Simulation summary

C3H7O3Br [P1]
functional: r2SCAN+D4
calculated lowest direct bandgap: 3.58 eV

NaTaO3 (sodium tantalate) [R-3, #148]
functional: HSE
calculated lowest direct bandgap: 6.39 eV
measured: NaTaO3 (Pnma): optical gap 4.0 eV (at room temperature, from the onset of optical absorption)

LiIrTe2 [P-3m1, #164]
functional: r²SCAN
calculated lowest direct bandgap: 0.70 eV

Li2LuYTe4 [R-3m]
functional: HSE
calculated lowest direct bandgap: 2.65 eV
density: 5.80 g/cm³

CsZn2PS [I4mm]
functional: HSE
calculated lowest direct bandgap: 2.64 eV

Be5In2S8 [P2/m, #10]
functional: r²SCAN
calculated lowest direct bandgap: 2.78 eV

LiSrAs [P63/mmc]
functional: r2SCAN+rVV10
calculated lowest direct bandgap: 1.73 eV

AgCuSe (copper silver selenide) [Cmcm, #63]
functional: HSE
calculated lowest direct bandgap: 1.44 eV

Zn2In2S5 [R3m, #160]
functional: HSE
calculated lowest direct bandgap: 0.71 eV
measured: band gap 2.62 eV (IIIa, 300 K, direct, E perpendicular to c, reflection)

RbMn2AsPo [Cmcm, #63]
functional: r²SCAN
calculated lowest direct bandgap: 1.39 eV

Mn3GeO5 [C222, #21]
functional: r2SCAN+U
calculated lowest direct bandgap: 1.55 eV

CsCuZrSe3 [Cmcm]
functional: GGA-PBE
calculated lowest direct bandgap: 0.30 eV

Hf2IBr3 [Pmn21]
functional: HSE
calculated lowest direct bandgap: 1.17 eV

CsAgBi2S4 [Cmc21, #36]
functional: HSE
calculated lowest direct bandgap: 1.54 eV

Ir2Se2IBr [Pmc21, #26]
functional: r²SCAN
calculated lowest direct bandgap: 1.33 eV

vacancy-ordered double perovskite rubidium hexachloropalladate [Fm-3m, #225]
functional: HSE
calculated lowest direct bandgap: 2.29 eV